Simulation summary

## rubidium platinum telluride (RbPt2Te3) (space group R-3m, No. 166)
r2SCAN+rVV10 results
slope of E_g versus pressure: -101 meV/GPa
computed band-gap deformation potential dE_g/d ln V: 2.47 eV
computed derivative of the smallest direct gap with respect to ln V: 2.47 eV
bulk modulus of elasticity: 24.4 GPa

## InRa2O3Cl (space group P4/nmm, No. 129)
r²SCAN results
slope of E_g versus pressure: 55.7 meV/GPa
computed band-gap deformation potential dE_g/d ln V: -3.61 eV
computed derivative of the smallest direct gap with respect to ln V: -4.46 eV
bulk modulus of elasticity: 64.8 GPa

## manganese niobium oxide (Mn3Nb6O11) (space group P-3m1, No. 164)
r2SCAN+U results
slope of E_g versus pressure: -6.9 meV/GPa
computed band-gap deformation potential dE_g/d ln V: 1.35 eV
computed derivative of the smallest direct gap with respect to ln V: 0.55 eV
logarithmic volume derivative of the magnetic moment: 0.13
bulk modulus of elasticity: 195 GPa

## ZnSeO4·H2O (space group C2/c)
r²SCAN results
slope of E_g versus pressure: 42.1 meV/GPa
computed band-gap deformation potential dE_g/d ln V: -2.09 eV
computed derivative of the smallest direct gap with respect to ln V: -2.15 eV
bulk modulus of elasticity: 49.7 GPa

## BaCa6O17P4 (space group R-3m, No. 166)
r²SCAN results
slope of E_g versus pressure: 43.5 meV/GPa
computed band-gap deformation potential dE_g/d ln V: -4.31 eV
computed derivative of the smallest direct gap with respect to ln V: -4.29 eV
bulk modulus of elasticity: 99.1 GPa

## chromium tantalum oxide (CrTa2O6) (space group P21/c, No. 14)
r2SCAN+U results
slope of E_g versus pressure: -54.6 meV/GPa
computed band-gap deformation potential dE_g/d ln V: 9.26 eV
computed derivative of the smallest direct gap with respect to ln V: 8.07 eV
logarithmic volume derivative of the magnetic moment: 0.26
bulk modulus of elasticity: 170 GPa

## BiScTe3 (space group R3m)
r2SCAN+rVV10 results
slope of E_g versus pressure: -217 meV/GPa
computed band-gap deformation potential dE_g/d ln V: 6.70 eV
computed derivative of the smallest direct gap with respect to ln V: 3.15 eV
bulk modulus of elasticity: 30.9 GPa

## Li5SbO5 (space group C2/m, No. 12)
r²SCAN results
slope of E_g versus pressure: 48.7 meV/GPa
computed band-gap deformation potential dE_g/d ln V: -4.96 eV
computed derivative of the smallest direct gap with respect to ln V: -6.10 eV
bulk modulus of elasticity: 102 GPa

## Re2O11P2 (space group Pnma, No. 62)
r²SCAN results
slope of E_g versus pressure: 14.2 meV/GPa
computed band-gap deformation potential dE_g/d ln V: -0.45 eV
computed derivative of the smallest direct gap with respect to ln V: -0.28 eV
bulk modulus of elasticity: 31.6 GPa

## Na2Mn2(C2O4)(SO3)2·2H2O (space group C2/c)
r2SCAN+U+rVV10 results
slope of E_g versus pressure: -84.3 meV/GPa
computed band-gap deformation potential dE_g/d ln V: 4.53 eV
computed derivative of the smallest direct gap with respect to ln V: 4.54 eV
logarithmic volume derivative of the magnetic moment: 0.02
bulk modulus of elasticity: 53.7 GPa

## thallium magnesium tin selenide (Tl2MgSnSe4) (space group I-42m, No. 121)
r2SCAN+rVV10 results
slope of E_g versus pressure: -89.3 meV/GPa
computed band-gap deformation potential dE_g/d ln V: 2.75 eV
computed derivative of the smallest direct gap with respect to ln V: 2.75 eV
bulk modulus of elasticity: 30.8 GPa

## Mg2BN2Cl (space group Pbca, No. 61)
r²SCAN results
slope of E_g versus pressure: 61.6 meV/GPa
computed band-gap deformation potential dE_g/d ln V: -4.65 eV
computed derivative of the smallest direct gap with respect to ln V: -4.69 eV
bulk modulus of elasticity: 75.5 GPa

## Ca2GeP2 (space group P21/c, No. 14)
r²SCAN results
slope of E_g versus pressure: -7.2 meV/GPa
computed band-gap deformation potential dE_g/d ln V: 0.37 eV
computed derivative of the smallest direct gap with respect to ln V: 0.90 eV
bulk modulus of elasticity: 51.3 GPa

## AgBiOTe (space group P4/nmm)
r²SCAN results
slope of E_g versus pressure: 48.6 meV/GPa
computed band-gap deformation potential dE_g/d ln V: -3.49 eV
computed derivative of the smallest direct gap with respect to ln V: -3.88 eV
bulk modulus of elasticity: 71.8 GPa

## In2S3 (space group C2/m)
r²SCAN results
slope of E_g versus pressure: -15.5 meV/GPa
computed band-gap deformation potential dE_g/d ln V: 0.75 eV
computed derivative of the smallest direct gap with respect to ln V: 0.70 eV
bulk modulus of elasticity: 48.2 GPa
expt.: In2S3 (I41/amd): bulk modulus 57 GPa (powder, 300 K, synchrotron X-ray diffraction in a diamond anvil cell); In2S3 (spinel, Fd-3m): pressure slope of the gap 76 meV/GPa (298 K, indirect gap, optical absorption)

## MgSrBaAsP (space group Cmc21, No. 36)
r2SCAN+rVV10 results
slope of E_g versus pressure: -20.2 meV/GPa
computed band-gap deformation potential dE_g/d ln V: 0.80 eV
bulk modulus of elasticity: 39.7 GPa

## C13H19NO3 (space group P21)
r2SCAN+rVV10 results
slope of E_g versus pressure: -129 meV/GPa
computed band-gap deformation potential dE_g/d ln V: 1.76 eV
computed derivative of the smallest direct gap with respect to ln V: 1.40 eV
bulk modulus of elasticity: 13.6 GPa

## cesium beryllium iodide (CsBeI3) (space group C2/m, No. 12)
r2SCAN+rVV10 results
slope of E_g versus pressure: -226 meV/GPa
computed band-gap deformation potential dE_g/d ln V: 2.67 eV
computed derivative of the smallest direct gap with respect to ln V: 3.03 eV
bulk modulus of elasticity: 11.8 GPa

## ZnRh2Se4 (space group Fd-3m)
r²SCAN results
slope of E_g versus pressure: 9.6 meV/GPa
computed band-gap deformation potential dE_g/d ln V: -0.92 eV
computed derivative of the smallest direct gap with respect to ln V: -0.77 eV
bulk modulus of elasticity: 95.2 GPa

## cuprous chloride-IV
r²SCAN results
slope of E_g versus pressure: 38.2 meV/GPa
computed band-gap deformation potential dE_g/d ln V: -2.52 eV
computed derivative of the smallest direct gap with respect to ln V: -2.52 eV
bulk modulus of elasticity: 66.0 GPa
expt.: CuCl (F-43m): pressure slope of the gap 18 meV/GPa, bulk modulus 39.8 GPa (from measured elastic constants)

## alpha′H-C2S (space group Pnma, No. 62)
r²SCAN results
slope of E_g versus pressure: 55.2 meV/GPa
computed band-gap deformation potential dE_g/d ln V: -6.00 eV
computed derivative of the smallest direct gap with respect to ln V: -6.00 eV
bulk modulus of elasticity: 109 GPa
expt.: Ca2SiO4 (P21/c): bulk modulus 103 GPa (powder)

## cesium nickel hydride (Cs2NiH6) (space group Fm-3m, No. 225)
r²SCAN results
slope of E_g versus pressure: 21.7 meV/GPa
computed band-gap deformation potential dE_g/d ln V: -0.31 eV
computed derivative of the smallest direct gap with respect to ln V: -0.42 eV
bulk modulus of elasticity: 14.4 GPa

## C9H10NO9Sm (space group P-1, No. 2)
r2SCAN+rVV10 results
remark: 4f levels left out
slope of E_g versus pressure: -125 meV/GPa
computed band-gap deformation potential dE_g/d ln V: 1.85 eV
computed derivative of the smallest direct gap with respect to ln V: 1.94 eV
bulk modulus of elasticity: 14.8 GPa

## Ca3Al2Sb4 (space group C2/c)
r2SCAN+rVV10 results
slope of E_g versus pressure: -53.0 meV/GPa
computed band-gap deformation potential dE_g/d ln V: 2.18 eV
computed derivative of the smallest direct gap with respect to ln V: 2.48 eV
bulk modulus of elasticity: 41.2 GPa

## RuPSe (space group P21/c, No. 14)
r²SCAN results
slope of E_g versus pressure: 5.9 meV/GPa
computed band-gap deformation potential dE_g/d ln V: -0.97 eV
computed derivative of the smallest direct gap with respect to ln V: -1.48 eV
bulk modulus of elasticity: 163 GPa

## CaBe2P2 (space group P-3m1)
r²SCAN results
slope of E_g versus pressure: -19.0 meV/GPa
computed band-gap deformation potential dE_g/d ln V: 1.62 eV
computed derivative of the smallest direct gap with respect to ln V: 1.55 eV
bulk modulus of elasticity: 85.3 GPa

## Ni2InSbO6 (space group R3)
r2SCAN+U results
slope of E_g versus pressure: 20.8 meV/GPa
computed band-gap deformation potential dE_g/d ln V: -3.86 eV
computed derivative of the smallest direct gap with respect to ln V: -3.90 eV
logarithmic volume derivative of the magnetic moment: 0.08
bulk modulus of elasticity: 185 GPa

## bismuth indium sulfide (BiIn3S4) (space group Cc, No. 9)
r2SCAN+rVV10 results
slope of E_g versus pressure: 22.2 meV/GPa
computed band-gap deformation potential dE_g/d ln V: -0.79 eV
computed derivative of the smallest direct gap with respect to ln V: -0.50 eV
bulk modulus of elasticity: 35.7 GPa

## pyrochlore lutetium pyrogermanate (space group Fd-3m, No. 227)
r²SCAN results
slope of E_g versus pressure: 54.9 meV/GPa
computed band-gap deformation potential dE_g/d ln V: -12.4 eV
computed derivative of the smallest direct gap with respect to ln V: -13.0 eV
bulk modulus of elasticity: 226 GPa

## tin sesquioxide (Sn2O3) (space group C2/m, No. 12)
r2SCAN+rVV10 results
slope of E_g versus pressure: -130 meV/GPa
computed band-gap deformation potential dE_g/d ln V: 3.40 eV
computed derivative of the smallest direct gap with respect to ln V: 4.16 eV
bulk modulus of elasticity: 26.2 GPa

## barium hexahydroxocuprate(II) (Ba2Cu(OH)6) (space group P21/c, No. 14)
r²SCAN results
slope of E_g versus pressure: 1.6 meV/GPa
computed band-gap deformation potential dE_g/d ln V: -0.08 eV
computed derivative of the smallest direct gap with respect to ln V: -0.10 eV
logarithmic volume derivative of the magnetic moment: 0.07
bulk modulus of elasticity: 50.6 GPa

## RuOF (space group P42/m, No. 84)
r²SCAN results
slope of E_g versus pressure: -8.2 meV/GPa
computed band-gap deformation potential dE_g/d ln V: 1.44 eV
computed derivative of the smallest direct gap with respect to ln V: 0.68 eV
logarithmic volume derivative of the magnetic moment: 1.07
bulk modulus of elasticity: 175 GPa